| crystal | space group | system | observed | method | remark | V/N [Å3/atom] |
|---|---|---|---|---|---|---|
| Ti$_{2}$SiGe | P2$_{1}$/m | - | - | PET-OMat-S (machine-learned potential) | - | 16 |
| cubic perovskite barium lead oxide | - | - | BaPbO3 (C2/m): volume = 15.47 Å³/atom (diffraction) | r²SCAN+rVV10 | - | 16 |
| L10 FeNi | - | - | volume = 11.49 Å³/atom (diffraction) | EAM (force field) | - | 11 |
| Nb$_{2}$TaRu$_{3}$ | P4/mmm | - | - | DFT-PBE | - | 16 |
| Ga$_{4}$NPAs$_{2}$ | C2 | - | - | PET-OMAD-S+D3(BJ) (machine-learned potential) | - | 18 |
| Ca2CdZnO4 | P4/mmm | - | - | DFT-PBE | - | 13 |
| GaAlNAs | P3m1 | - | - | DFT-PBE | - | 17 |
| Ga$_{2}$NP | P3m1 | - | - | DFT-r2SCAN | - | 16 |
| MnFe2Pd4Co5 | Pmm2 | - | - | SevenNet-l3i5 (machine-learned potential) | - | 13 |
| SiGe | R3m | -0.5% biaxial strain in the (11-20) plane | - | Tersoff (force field) | - | 21 |
| α-zirconium | P6$_{3}$/mmc | - | volume = 23.28 Å³/atom (diffraction) | MACE-MPA-0 (machine-learned potential) | - | 23 |
| RhCo$_{3}$Si$_{4}$ | R3 | biaxial ε$_{∥}$ = +1.6%, (0001) plane | - | MACE-MPA-0 (machine-learned potential) | - | 12 |
| cubic tin(IV) oxide | Pa$\bar{3}$ | - | SnO2 (P42/mnm): volume = 11.92 Å³/atom (diffraction) | MACE-MPA-0 (machine-learned potential) | - | 11 |
| C$_{2}$GeSi | C2/m | at p = 3 GPa | - | DFT-PBE | - | 11 |
| orthorhombic NaO$_{4}$Cl | - | - | volume = 13.58 Å³/atom (diffraction) | MACE-MPA-0 (machine-learned potential) | - | 15 |
| CuCoTiO4 | Imma | -0.5% biaxial strain in the (001) plane | - | DFT-PBEsol | - | 10 |
| NbAsP | Cm | at 12 GPa | - | PET-MAD-S 1.6 (machine-learned potential) | - | 16 |
| GaAlPAs | R3m | biaxial ε$_{∥}$ = -1%, (11$\bar{2}$0) plane | - | DFT-PBEsol | - | 21 |
| Ge3Si | P3m1 | - | - | DFT-PBE | - | 23 |
| cubic BaTiO3 | Pm-3m | at 4.5 GPa | BaTiO3 (Pm-3m) at ambient pressure: volume = 13.14 Å³/atom (298 K, diffraction) | DFT-PBE | - | 13 |
| HCl | I4mm | at 4 GPa | HCl (Cmc21) at ambient pressure: volume = 19.77 Å³/atom (diffraction) | PET-MAD-S 1.6+D3(BJ) (machine-learned potential) | - | 15 |
| AgCoO2 | R-3m | +0.75% uniaxial strain along [0001] | - | DFT-r2SCAN | - | 11 |
| Cs$_{2}$CoSe$_{2}$ | Ibam | biaxial ε$_{∥}$ = -1.6%, (100) plane | - | PET-OMat-S (machine-learned potential) | not the ground state | 35 |
| AgCuNiSn | Pmm2 | uniaxially strained by -1.5% along [001] | - | PET-OMat-S (machine-learned potential) | - | 15 |